Simulation summary

## ordered Hf₀.₅Zr₀.₅N (space group P-6m2, #187)
PET-OMat-S (machine-learned potential) results
V/N: 11.9 Å^3/atom

## RbSn2AsBr2 (space group P-6m2), S substituting for Br, 1 in 8
hybrid DFT (HSE06) results
remark: doubtful
theoretical widest DOS gap near the Fermi level E_F: 0.323 eV
cell spin magnetic moment: 0.500 μ_B
max. atomic spin moment m_s: 0.044 μ_B

## Ge1 Hf2 O6 Zn1 (space group R3, #146)
MACE-MPA-0 (machine-learned potential) results
V/N: 12.9 Å^3/atom

## ordered BiBr₀.₅I₂.₅ (space group Cm, #8)
PBE+D3(BJ) results
formation energy per atom: -0.82 eV per atom

## Pb2Sn2S3Se3 (space group C2/m), sheet, 2 layers
DFT-LDA results
workfunction: 5.64 eV

## Al2 As1 Ga1 Sb2 (space group Imm2, #44), (100) surface, film 8.5 angstroms in thickness
r²SCAN+D3(BJ) results
valence band maximum below the vacuum level: 5.17 eV

## Co2 Ni1 S4 (space group I4₁/amd, #141), Pb dopant on a Co site, sublattice concentration 1/8
DFT (PBE) results
substitutional energy: 2.61 eV

## hexagonal-diamond Ge (space group P6₃/mmc, #194), (0001) surface, 16.8 Å layer with hydrogen surface passivation
rSCAN results
remark: doubtful: it includes the strain energy of another functional's geometry
surface energy referenced to the bulk and molecular H₂: 0.259 J/m²

## MoReS4 (space group Pmmn), sheet, 4 layers
DFT (r2SCAN) results
N(E) within ~0.2 eV of E_F: 0.435 states/eV per atom

## Pd4 Y3 (space group R-3, #148), neutral Y antisite on the Pd site (site 2 of 3), supercell size: 28 atoms
DFT (r2SCAN) results
mean radial displacement of the defect's first coordination shell (positive outward): 0.280 Å
maximum change in position of a host atom: 0.428 Å

## Al1 Mo2 N4 W1 (space group Cm, #8), (010) surface, film 4.6 angstroms in thickness
DFT (PBE) results
⟨d_NN⟩: 1.906 Å
slab thickness between the outermost nuclei: 3.331 Å
minimum distance between any two atoms: 1.814 Å

## CdPbSe2 (space group P4/mmm)
PET-OMAD-S (machine-learned potential) results
Debye temperature (elastic): 203.7 K

## Au1 Pd1 Sn2 (space group P-3m1, #164)
SevenNet-l3i5 (machine-learned potential) results
V/N: 22.2 Å^3/atom

## Al1 Hf1 Pd1 (space group F-43m, #216), (110) surface, film 6.5 angstroms in thickness
DFT-LDA results
workfunction: 4.17 eV

## atokite (Pd₃Sn), neutral Sn vacancy defect, supercell of 32 atoms, under tin-rich conditions
PET-OMat-S (machine-learned potential) results
formation enthalpy: 3.30 eV

## As1 Se5 Ti1 Tl1 (space group P-1, #2)
DFT (PBEsol) results
remark: doubtful: it includes the strain energy of another functional's geometry
formation energy per atom: -0.43 eV per atom

## BN (space group Fmm2), sheet, 2 layers
GLLB-SC results
theoretical lowest direct band-gap energy E_dir: 7.351 eV
lab value: BN (hexagonal (layered), P63/mmc): smallest direct gap = 6.42 eV (film, 300 K, photocurrent excitation spectroscopy)

## ZnCl2 (space group I-42d), (110) surface, 5.8 Å film
PBE+D3 results
valence band maximum below the vacuum level: 7.33 eV

## rhombohedral Bi, (0001) surface, film 7.8 angstroms in thickness
revPBE results
workfunction: 4.07 eV
lab value: Bi (R-3m): work function = 4.25 eV (photoelectric)

## ordered TiTa₀.₅Nb₀.₅Si₄ (space group Cm, #8), neutral Si vacancy defect (site 2 of 6), supercell size: 24 atoms
DFT (PBEsol) results
mean radial displacement of the defect's first coordination shell (positive outward): -0.074 Å
maximum change in position of a host atom: 0.275 Å

## argutite (GeO₂), neutral Ge vacancy defect, supercell of 24 atoms, under germanium-rich conditions
DFT (PBE) results
formation enthalpy: 10.87 eV

## Cl3 Ga4 N3 (space group Cm, #8)
MACE-MPA-0+D3(BJ) (machine-learned potential) results
remark: without LO-TO splitting
maximum zone-center phonon frequency (no LO-TO splitting): 682 cm⁻¹

## ordered Hg₀.₅Zn₀.₅O (space group Cmmm, #65), (110) surface, film 12.2 angstroms in thickness
SevenNet-l3i5 (machine-learned potential) results
specific surface energy: 0.21 J/m²

## P1 Te2 Ti2 (space group R-3m, #166), free-standing 2D crystal, 2-layer
rev-vdW-DF2 results
workfunction: 5.13 eV